Simulation summary

MnFe3Te4 (space group P-42m) was studied in PBEsol+DMFT, where its largest lasting moment of a d shell in the paramagnet equals 3.048 μB and its largest instantaneous moment of a d shell equals 3.352 μB.
Within DFT-PBEsol, Hf2MnPt9 (space group P4/mmm) is found to have a transverse speed of sound in a polycrystal of 2.352 km/s and an elastic Debye temperature of 314.8 K.
Within r²SCAN+D3(BJ), TiNBr (space group R$\bar{3}$m) (+1.5% (0001) biaxial strain) is found to have a strain normal to the (0001) plane of -0.934 %.
Pb2CdBi2 (space group I4/mmm) was studied in DFT-r2SCAN (remark: doubtful: it relaxed to a cell whose proportions differ from the given one's by over 8%), where its volume equals 37.5 Å³/atom.
C$_{12}$H$_6$N$_2$O$_2$S$_2$ (space group P2$_1$/c) (under an applied pressure of 6 GPa) was studied in r²SCAN+D3(BJ), where its hole mass (harmonic mean over directions) equals 1.586 m_e.
Within DFT-PBEsol, ordered In$_{0.25}$Al$_{0.125}$Ga$_{0.625}$P$_{0.75}$As$_{0.25}$ (space group Pm) (using the In$_2$AlGa$_5$P$_6$Sb$_2$ cell parameters) is found to have a theoretical band gap of 0.48 eV.
Pd$_8$Sn$_2$Bi (space group C2/m) (under uniaxial strain of +1.6% in the [100] direction, other dimensions fixed) was studied in DFT-HSE06, where its theoretical band gap equals 0.00 eV.
Sn$_5$S$_7$ (space group P$\bar{3}$m1) was studied in DFT (LDA), where its density of states within about 0.4 eV of the Fermi level equals 0.403 states/eV per atom.
MoCo$_4$Pt (space group F$\bar{4}$3m) (+1% (001) biaxial strain) was studied in DFT (LDA), where its density of states within about 0.2 eV of the Fermi level equals 1.491 states/eV per atom, its spin polarisation near the Fermi level equals -53.76 %, its largest spin moment on one atom equals 0.613 μB, its magnetocrystalline anisotropy (positive for an easy axis) equals 0.013 meV/atom, its magnetocrystalline anisotropy per volume (positive for an easy axis) equals 0.184 MJ/m³ and its orbital moment of the most magnetic element equals 0.028 μB.
Within DFT-r2SCAN, TiMnS$_8$ (space group P422) is found to have a density of states within about 0.2 eV of the Fermi level of 0.243 states/eV per atom.
Within DFT-HSE06, Hf$_3$SSe$_2$Te$_3$ (space group P3m1) (-0.8% (0001) biaxial strain) is found to have a density of states within about 0.2 eV of the Fermi level of 0.131 states/eV per atom.
LiLa$_2$RuO$_6$ (space group C2/m) (-3.6% (001) biaxial strain) was studied in DFT-r2SCAN, where its largest spin moment on one atom equals 1.991 μB, its energy relative to the unstrained cell equals 25.90 meV/atom and its mean in-plane stress, positive in tension equals -9.768 GPa. In the lab, unstrained LiLa2RuO6 (P21/c) shows an ordered moment of 2.2 μB (powder, for Ru, neutron diffraction).
Within DFT (LDA), Ta4NbMo5 (space group P4/mmm) is found to have a density of states within about 0.2 eV of the Fermi level of 0.650 states/eV per atom.
Within DFT-HSE06, CdNi$_2$Al (space group P4/mmm) is found to have a volume of 13.3 Å³/atom.
Within EAM (force field), TaTi$_3$ (space group I4/mmm) is found to have a volume of 17.7 Å³/atom.
Within HISS, Na$_2$CoS$_2$ (space group Ibam) (remark: doubtful: it relaxed to a cell whose proportions differ from the given one's by over 8%) is found to have a theoretical band gap of 2.98 eV.
Ti$_3$STe$_5$ (space group P3m1) (+1% (0001) biaxial strain) was studied in r²SCAN+D3(BJ), where its strain normal to the (0001) plane equals -0.734 %.
CuAsS4 (space group C2/m) was studied in PBEsol+DMFT, where its largest lasting moment of a d shell in the paramagnet equals 0.000 μB, its largest instantaneous moment of a d shell equals 0.420 μB and its mass enhancement of the quasiparticles equals 1.001.
Hf$_2$TeSeH$_2$Br$_2$ (space group Pm) was studied in rev-vdW-DF2, where its onset of strong absorption (10 per μm) equals 2.051 eV, its reflectance at 589 nm equals 36.30 %, its refractive index at 589 nm equals 3.928, its extinction coefficient at 589 nm equals 0.615, its refractive index at 193 nm equals 1.928 and its extinction coefficient at 193 nm equals 2.044.
Nb$_6$MoRu (space group Pmmm) was studied in DFT-r2SCAN, where its volume equals 17.0 Å³/atom.
Within DFT-HSE06, Zr$_2$NbFe$_2$ (space group Immm) is found to have a density of states within about 0.2 eV of the Fermi level of 0.676 states/eV per atom.
CsScS$_2$ (space group P6$_3$/mmc) (under an applied pressure of 2 GPa) was studied in r²SCAN+SOC, where its volume equals 25.0 Å³/atom.
Within HSE06+D3, S (space group P3$_2$21) (under an applied pressure of 0.5 GPa) is found to have a theoretical smallest direct gap of 3.519 eV and a hole mass (harmonic mean over directions) of 1.547 m_e.
Ti$_3$SnO (space group Pm$\bar{3}$m) was studied in PBEsol+DMFT, where its largest lasting moment of a d shell in the paramagnet equals 0.504 μB, its largest instantaneous moment of a d shell equals 1.687 μB and its mass enhancement of the quasiparticles equals 1.550.